Benchmark for double perovskite Ba2CdReO6

Lattice constant a
- calculated, r²SCAN: 8.339 Å
- calculated, PBEsol: 8.29 Å
- lab: 8.325 Å (300 K, powder X-ray diffraction)
- lab: 8.326 Å (300 K, synchrotron X-ray powder diffraction)